Calculated properties

## LaBCO (Ba<sub>2</sub>LaCu<sub>3</sub>O<sub>7</sub>) [Pmmm], +0.8% (001) biaxial strain
DFT (PBEsol) results
cell length a: 3.888 Å
cell length b: 3.938 Å
c: 11.55 Å
theoretical density: 6.723 g/cm^3
nearest-neighbor distance averaged over all atoms: 2.106 Å
shortest O–X distance (X in the first shell): 1.849 Å
measured: Ba2LaCu3O7 (Pmmm): a = 3.897, b = 3.934, c = 11.791 Å (X-ray powder diffraction, on the paper's own axes)

## SiCO<sub>4</sub> [P2<sub>1</sub>], -2.4% (001) biaxial strain
DFT (PBEsol) results
cell length a: 4.370 Å
cell length b: 4.166 Å
c: 6.293 Å
theoretical density: 3.017 g/cm^3
nearest-neighbor distance averaged over all atoms: 1.458 Å
shortest O–X distance (X in the first shell): 1.367 Å

## 2H-SiC [P63mc]
r2SCAN meta-GGA results
cell length a: 3.075 Å
c: 5.048 Å
theoretical density: 3.221 g/cm^3
nearest-neighbor distance averaged over all atoms: 1.883 Å
shortest C–X distance (X in the first shell): 1.883 Å
longest C–neighbour distance in the first coordination sphere: 1.897 Å
measured: a = 3.082, c = 5.039 Å (α, hexagonal), density = 3.2 g/cm³ (2H wurtzite, single crystal, X-ray density, X-ray diffraction)

## CdB<sub>2</sub>HfO<sub>6</sub> [R-3], +0.8% (0001) biaxial strain
DFT (PBEsol) results
cell length a: 4.939 Å
c: 15.43 Å
theoretical density: 6.243 g/cm^3
nearest-neighbor distance averaged over all atoms: 1.549 Å
shortest Cd–X distance (X in the first shell): 2.332 Å
longest Cd–neighbour distance in the first coordination sphere: 2.332 Å

## Sm<sub>4</sub>CoPd<sub>4</sub>As<sub>5</sub> [Cmcm]
DFT (PBE) results
cell length a: 4.298 Å
cell length b: 33.27 Å
c: 7.820 Å

## Tl<sub>2</sub>Ni<sub>2</sub>O<sub>3</sub>F<sub>2</sub> [C2/m]
PBE+U results
cell length a: 11.10 Å
cell length b: 8.151 Å
c: 5.868 Å
angle β between the conventional lattice vectors a and c: 96.10 degrees

## hexagonal trilithium phosphide [P6<sub>3</sub>/mmc], +1% (11-20) biaxial strain
DFT (PBE) results
cell length a: 4.275 Å
c: 7.659 Å
theoretical density: 1.429 g/cm^3
nearest-neighbor distance averaged over all atoms: 2.499 Å
shortest Li–X distance (X in the first shell): 2.455 Å
longest Li–neighbour distance in the first coordination sphere: 2.797 Å
measured: unstrained Li3P (Na3As type, P63/mmc): density = 1.43 g/cm³ (298 K); unstrained Li3P (P63/mmc): a = 4.229, c = 7.557 Å (167 K, diffraction)

## Si<sub>3</sub>GeSn<sub>2</sub> [Imm2], +0.5% (001) biaxial strain
DFT (PBEsol) results
cell length a: 4.140 Å
cell length b: 4.155 Å
c: 17.45 Å
theoretical density: 4.361 g/cm^3
nearest-neighbor distance averaged over all atoms: 2.502 Å
shortest Ge–X distance (X in the first shell): 2.453 Å

## RhCuAl2 [Fm-3m]
DFT (PBE) results
cell length a: 6.014 Å
theoretical density: 6.730 g/cm^3
nearest-neighbor distance averaged over all atoms: 2.604 Å

## ordered W<sub>0.5</sub>Mo<sub>0.5</sub>SeTe [P2<sub>1</sub>/m], +1.6% (001) biaxial strain
PBE+D3(BJ) results
cell length a: 6.189 Å
cell length b: 3.417 Å
c: 13.17 Å
theoretical density: 8.324 g/cm^3
nearest-neighbor distance averaged over all atoms: 2.631 Å
shortest Se–X distance (X in the first shell): 2.523 Å

## ordered Ga<sub>0.25</sub>Al<sub>0.75</sub>Sb [P-4m2], at 2 gigapascals
DFT-LDA results
cell length a: 4.281 Å
c: 12.06 Å
theoretical density: 4.790 g/cm^3
nearest-neighbor distance averaged over all atoms: 2.616 Å
shortest Sb–X distance (X in the first shell): 2.605 Å
longest Sb–neighbour distance in the first coordination sphere: 2.623 Å

## calcite-type magnesium carbonate, +3% (11-20) biaxial strain
DFT (PBE) results
cell length a: 4.774 Å
c: 15.63 Å
theoretical density: 2.786 g/cm^3
nearest-neighbor distance averaged over all atoms: 1.465 Å
shortest Mg–X distance (X in the first shell): 2.124 Å
longest Mg–neighbour distance in the first coordination sphere: 2.207 Å
measured: unstrained MgCO3 (magnesite, R-3c): a = 4.633, c = 15.016 Å (synthetic), density = 3.05 g/cm³ (approximate, natural mineral)

## BaAl4 [I4/mmm], at 4 GPa
r2SCAN meta-GGA results
cell length a: 4.458 Å
c: 11.12 Å
theoretical density: 3.686 g/cm^3
nearest-neighbor distance averaged over all atoms: 2.804 Å
shortest Ba–X distance (X in the first shell): 3.417 Å
longest Ba–neighbour distance in the first coordination sphere: 3.563 Å
measured: BaAl4 (BaAl4 type, I4/mmm) at ambient pressure: a = 4.566 Å; BaAl4 (I4/mmm) at ambient pressure: density = 3.54 g/cm³ (X-ray density)

## Mo<sub>12</sub>Pt<sub>2</sub>AgAl [P2/m], -2% (010) biaxial strain
DFT (PBE) results
cell length a: 6.936 Å
cell length b: 5.081 Å
c: 6.944 Å
theoretical density: 11.38 g/cm^3
nearest-neighbor distance averaged over all atoms: 2.525 Å
shortest Al–X distance (X in the first shell): 2.707 Å

## Na<sub>2</sub>Hf<sub>3</sub>Cl<sub>8</sub> [R3m], +4.5% (11-20) biaxial strain
r2SCAN meta-GGA results
cell length a: 7.254 Å
c: 21.65 Å
theoretical density: 4.522 g/cm^3
nearest-neighbor distance averaged over all atoms: 2.627 Å
shortest Cl–X distance (X in the first shell): 2.524 Å
longest Cl–neighbour distance in the first coordination sphere: 2.966 Å

## Nb2W3C2N3 [Pm]
DFT-LDA results
cell length a: 5.024 Å
cell length b: 2.819 Å
c: 7.670 Å
theoretical density: 12.99 g/cm^3
nearest-neighbor distance averaged over all atoms: 2.176 Å
angle β between the conventional lattice vectors a and c: 109.1 degrees

## B2 cobalt monoaluminide [Pm-3m]
DFT (PBE) results
cell length a: 2.852 Å
theoretical density: 6.150 g/cm^3
nearest-neighbor distance averaged over all atoms: 2.470 Å
shortest Al–X distance (X in the first shell): 2.470 Å
longest Al–neighbour distance in the first coordination sphere: 2.470 Å
measured: a = 2.87 Å (β, cP2), density = 6.04 g/cm³ (cubic, theoretical density)

## V<sub>6</sub>PtPd [P4/mmm]
DFT (PBE) results
cell length a: 4.159 Å
c: 6.434 Å
theoretical density: 9.061 g/cm^3
nearest-neighbor distance averaged over all atoms: 2.628 Å

## Mn<sub>2</sub>SnMoO<sub>7</sub> [Cm], -1% (001) biaxial strain
DFT-LDA results
cell length a: 6.614 Å
cell length b: 8.466 Å
c: 5.338 Å
theoretical density: 4.988 g/cm^3
nearest-neighbor distance averaged over all atoms: 1.883 Å
shortest Sn–X distance (X in the first shell): 1.951 Å

## ordered Sn<sub>0.125</sub>Si<sub>0.375</sub>Ge<sub>0.5</sub> [Amm2], -2% (001) biaxial strain
DFT (PBE) results
cell length a: 3.979 Å
cell length b: 7.976 Å
c: 11.67 Å
theoretical density: 4.425 g/cm^3
nearest-neighbor distance averaged over all atoms: 2.431 Å
shortest Ge–X distance (X in the first shell): 2.380 Å

## Al<sub>2</sub>B<sub>2</sub>N<sub>3</sub>P [P3m1]
DFT (PBEsol) results
cell length a: 3.022 Å
c: 9.923 Å
theoretical density: 3.143 g/cm^3
nearest-neighbor distance averaged over all atoms: 1.702 Å

## α-quartz SiO2 [P3221]
DFT (PBEsol) results
cell length a: 4.958 Å
c: 5.452 Å
theoretical density: 2.579 g/cm^3
nearest-neighbor distance averaged over all atoms: 1.621 Å
measured: a = 4.913, c = 5.404 Å (quartz (low, below 573 C)), density = 2.65 g/cm³ (β-quartz (low-temperature form, trigonal), 293 K)

## KMoS<sub>2</sub> [P-1], uniaxially strained by -1% along [100]
DFT (PBEsol) results
cell length a: 6.688 Å
cell length b: 6.880 Å
c: 7.491 Å
theoretical density: 4.374 g/cm^3
nearest-neighbor distance averaged over all atoms: 2.540 Å
shortest S–X distance (X in the first shell): 2.359 Å

## InGa3Se4 [P3m1], +2.4% uniaxial strain along [11-20]
PBE+D3(BJ) results
cell length a: 3.838 Å
c: 15.97 Å
theoretical density: 5.139 g/cm^3
nearest-neighbor distance averaged over all atoms: 2.513 Å
shortest Ga–X distance (X in the first shell): 2.448 Å
longest Ga–neighbour distance in the first coordination sphere: 2.621 Å

## CoPdNi<sub>2</sub>Si<sub>8</sub> [Cm]
r2SCAN meta-GGA results
cell length a: 12.78 Å
cell length b: 3.827 Å
c: 6.699 Å
theoretical density: 5.214 g/cm^3
nearest-neighbor distance averaged over all atoms: 2.317 Å
angle β between the conventional lattice vectors a and c: 99.29 degrees

## ordered CuIn<sub>0.5</sub>Al<sub>0.5</sub>Se<sub>2</sub> [I-4]
DFT (PBEsol) results
cell length a: 5.663 Å
c: 11.32 Å
theoretical density: 5.347 g/cm^3
nearest-neighbor distance averaged over all atoms: 2.423 Å

## MnFe<sub>2</sub>CoNi<sub>8</sub> [Pmm2], +1.6% (010) biaxial strain
DFT (PBE) results
cell length a: 3.595 Å
cell length b: 3.510 Å
c: 10.80 Å
theoretical density: 8.465 g/cm^3
nearest-neighbor distance averaged over all atoms: 2.495 Å
shortest Co–X distance (X in the first shell): 2.486 Å

## RuSbAs [Pmn2<sub>1</sub>], +2% (010) biaxial strain
DFT (PBE) results
cell length a: 3.186 Å
cell length b: 6.445 Å
c: 5.866 Å
theoretical density: 8.210 g/cm^3
nearest-neighbor distance averaged over all atoms: 2.544 Å
shortest As–X distance (X in the first shell): 2.491 Å
measured: unstrained RuSbAs (loellingite, Pnnm): density = 8.45 g/cm³ (298 K)

## Zn4Ta2O9 [P-3c1]
r2SCAN meta-GGA results
cell length a: 5.183 Å
c: 14.17 Å
theoretical density: 7.730 g/cm^3
nearest-neighbor distance averaged over all atoms: 1.953 Å
shortest O–X distance (X in the first shell): 1.896 Å
longest O–neighbour distance in the first coordination sphere: 2.312 Å

## HfSi<sub>2</sub>N<sub>4</sub> [Pm], uniaxially strained by -2% along [010]
DFT-LDA results
cell length a: 7.721 Å
cell length b: 2.983 Å
c: 7.790 Å
theoretical density: 5.892 g/cm^3
nearest-neighbor distance averaged over all atoms: 1.776 Å
shortest Si–X distance (X in the first shell): 1.698 Å

## pyrochlore yttrium hafnate [Fd-3m]
DFT (PBEsol) results
cell length a: 10.39 Å
theoretical density: 7.668 g/cm^3
nearest-neighbor distance averaged over all atoms: 2.108 Å
shortest O–X distance (X in the first shell): 2.055 Å
longest O–neighbour distance in the first coordination sphere: 2.249 Å

## TaWSSe3 [P3m1], -1.2% biaxial strain in the (11-20) plane
rVV10 results
cell length a: 3.369 Å
c: 12.63 Å
theoretical density: 8.405 g/cm^3
nearest-neighbor distance averaged over all atoms: 2.549 Å
shortest Ta–X distance (X in the first shell): 2.598 Å
longest Ta–neighbour distance in the first coordination sphere: 2.613 Å